Calculated properties

AgFrS in Cmcm was studied in HSE06, where its computed VBM–CBM gap equals 2.65 eV.
Within LDA, a (001)-oriented Mn₄P₂U surface in P4₂/mnm (d_slab = 5.4 Å) (remark: doubtful) is found to have a WF of 4.09 eV.
Vac(S) (q = 0) (site 4 of 7) in S₇SeVW₃ in Pm (relative to the pure elements, supercell of 24 atoms) was studied in MACE-MPA-0 (machine-learned potential) (remark: doubtful: it includes the strain energy of another functional's geometry), where its ΔEf equals 2.63 eV.
Within r²SCAN+SOC, a (110)-oriented Ba₂MgSr surface in P4/mmm (d_slab = 12.2 Å) is found to have a WF of 2.51 eV.
Si(As) in AsS₂Sc₃ in P3̄m1 (1/4 substitution) was studied in r2SCAN, where its energy of substitution equals 1.65 eV.
In experiments on InP (F-43m), the electron affinity is 4.3 eV ((100) face, cleaned and annealed surface, UV photoemission). a (100)-oriented InP surface in P4₂/mnm (d_slab = 10.8 Å) was studied in r²SCAN+D3(BJ)-ATM, where its electron affinity χ equals 3.94 eV.
When LiC2HO2 (P-1) is measured, the volume is 9.79 Å³/atom (120 K, diffraction). LiC₂HO₂ in P1̄ was studied in r2SCAN, where its average volume per atom equals 9.7 A^3/atom.
V(Ru) (q = 0) (site 1 of 3) in PtRu₃Si₄Y₂ in P4̄m2 (30 atoms per supercell) was studied in r²SCAN-L, where its N(E) within ~0.4 eV of EF equals 0.474 states/eV per atom.
a (010)-oriented BeSeTe₃Zn₃ surface in Cm (d_slab = 4.1 Å) was studied in r2SCAN, where its E_surf equals 0.23 J m-2.
V(Mo) (q = 0) in Mo₂Se₈TiW in Imm2 (24 atoms per supercell) was studied in r²SCAN+rVV10, where its N(E) within ~0.4 eV of EF equals 0.426 states/eV per atom.
a (100)-oriented Ag₂I₄Te surface in I4/m (d_slab = 8.0 Å) was studied in LDA (remark: doubtful: it includes the strain energy of another functional's geometry), where its E_surf equals 0.28 J m-2.
Within rev-vdW-DF2, a (111)-oriented Ga₂Mg₆N surface in Fm3̄m (d_slab = 9.9 Å) is found to have a N(E) within ~0.2 eV of EF of 0.428 states/eV per atom.